Calculated properties

formula & symmetry & system & theory & remark & result & experiment \\
\hline
trigonal dititanium carbide & R-3m, No. 166 & (11-20) surface plane, 6.1 Å film & DFT (LDA) & - & work function φ 3.37 eV & - \\
gallium(III) antimonide & - & thin film exposing the (100) face, about 11 Å thick, with P for the outermost Sb & vdW-DF-cx & - & work function φ 4.51 eV & - \\
AgCdIn & Fmmm & - & DFT (LDA) & - & cell parameter a 5.343 Å; cell length b 9.466 Å; unit-cell edge length c 9.626 Å; mass density 9.144 g cm⁻³; ⟨dNN⟩ 2.811 Å; shortest interatomic contact 2.671 Å & - \\
ordered In0.8Ga0.2P0.4Sb0.6 & Cm, No. 8 & - & PET-OMAD-S (machine-learned potential) & - & formation enthalpy -0.12 eV atom⁻¹ & - \\
Ge2N2O & Cmc2_1, No. 36 & (010) surface plane, 11.7 Å film & MS2 & - & calculated smallest valence-to-conduction band gap at the same k-point 1.951 eV & - \\
chromic bromide & R-3, No. 148 & 2D sheet, 1 layer & TPSS & - & magnetic moment 0.75 μ_B/atom & - \\
wurtzite indium mononitride & P6_3mc, No. 186 & neutral V_N, 36-atom cell, In-rich & DFT (LDA) & doubtful: it includes the strain energy of another functional's geometry & formation energy E_f 1.67 eV & - \\
Ti3CN2 & P-3m1, No. 164 & (10-10) surface plane, 5.2 Å film & DFT-PBE & - & E_surf 2.97 J m⁻² & - \\
HfC & P63mc & N substituting for C (site 2 of 2), 1 in 16 & DFT (r2SCAN) & doubtful & total spin moment per cell 0.002 Bohr magnetons; max. atomic spin moment ms 0.000 Bohr magnetons & - \\
Ti6CN5 & C2/m, No. 12 & - & optB88-vdW & - & density of states within about 0.4 eV of the Fermi energy 0.378 states/eV per atom & - \\
hcp aluminium & - & neutral N_i, 36-atom cell, from the pure elements & DFT-PBEsol & - & formation energy E_f -1.17 eV & - \\
Ga4PN3 & P-43m, No. 215 & - & DFT (r2SCAN) & doubtful: it includes the strain energy of another functional's geometry & formation enthalpy -0.42 eV atom⁻¹ & - \\
ordered Si2.5Ge0.5N4 & Pm, No. 6 & - & PET-OMat-S (machine-learned potential) & - & mixing energy relative to Si3N4 and Ge3N4 in the P63/m structure 10.51 meV per atom & - \\
NbSnS2Se2 & Cm, No. 8 & 2D sheet, 2 layers & PBE+D3(BJ) & - & work function φ 5.50 eV & - \\
argentic oxide & P4_2/mmc, No. 131 & neutral V_Ag, 32-atom cell & DFT-PBE & - & density of states within about 0.4 eV of the Fermi energy 0.483 states/eV per atom & - \\
LaSbTe & P4/nmm, No. 129 & (100) surface plane, 10.9 Å film & optB88-vdW & doubtful: it includes the strain energy of another functional's geometry & E_surf 0.97 J m⁻² & - \\
RuIr3O8 & Cmmm, No. 65 & - & SevenNet-l3i5 (machine-learned potential) & without LO-TO splitting & maximum zone-center phonon frequency (no LO-TO splitting) 688 1/cm & - \\
ordered Mg0.25Zn0.5Hg0.25Se & Pmm2, No. 25 & - & DFT (LDA) & - & formation enthalpy -0.65 eV atom⁻¹ & - \\
AsSbCl3I3 & - & sheet & DFT (r2SCAN) & doubtful & ionization energy 7.08 eV & - \\
HfSnS4 & Imma & - & DFT (LDA) & doubtful: it includes the strain energy of another functional's geometry & formation enthalpy -1.03 eV atom⁻¹ & - \\
AuCu3-type lanthanum tristannide & - & - & PBE+D3(BJ) & - & calculated electronic band gap 0.00 eV & band gap = 0 eV (a metal, no gap) \\
Sc2Pt & Pnma, No. 62 & (001) surface plane, 4.1 Å film & DFT-PBE & - & ⟨dNN⟩ 2.550 Å; slab thickness between the outermost nuclei 2.292 Å; shortest interatomic contact 2.550 Å & - \\
carborundum & P3m1, No. 156 & (11-20) surface plane, 4.6 Å film & DFT-PBE & - & ⟨dNN⟩ 1.687 Å; slab thickness between the outermost nuclei 3.120 Å; shortest interatomic contact 1.384 Å & - \\
CsCl-type TiOs & - & (110) surface plane, 6.5 Å film & DFT-PBE & - & density of states within about 0.2 eV of the Fermi energy 0.833 states/eV per atom & - \\
HfMoO5 & Cm & (010) surface, 9.6 Å film & HSE06@PBE & doubtful: the cells may differ in a second way, such as a distortion that only some of them made, so their differences needn't come from the stated change & calculated smallest valence-to-conduction band gap at the same k-point 3.396 eV & - \\
alpha-molybdenum digermanide & - & (001) surface plane, 12.8 Å film & MACE-MPA-0 (machine-learned potential) & - & E_surf 1.96 J m⁻² & - \\
ReSTe & R3m & sheet, 1 layer & PBE+D3(BJ) & - & energy of cleavage 0.68 J m⁻² & - \\
HfSnO4 & P-42_1m, No. 113 & - & DFT (r2SCAN) & - & mean atomic volume 12.3 Å^3/atom & - \\
Cu2GaBS4 & I-4, No. 82 & (100) surface plane, 5.1 Å film & DFT-PBEsol & - & calculated smallest valence-to-conduction band gap at the same k-point 1.286 eV & - \\
Os2CrFeSb6As2 & Cm, No. 8 & - & DFT-PBEsol & - & mass density 9.600 g cm⁻³; ⟨dNN⟩ 2.514 Å; cell parameter a 11.53 Å; cell length b 6.279 Å; unit-cell edge length c 8.624 Å; β (conventional cell) 130.7 deg & - \\
ordered Ga0.8Al0.2P0.4As0.6 & R3m, No. 160 & (11-20) surface plane, 5.9 Å film & PET-OMat-S (machine-learned potential) & - & E_surf 0.67 J m⁻² & - \\
ordered Sn0.5Ge0.5Se2 & P2/m, No. 10 & - & DFT (LDA) & doubtful & density of states within about 0.2 eV of the Fermi energy 0.170 states/eV per atom & - \\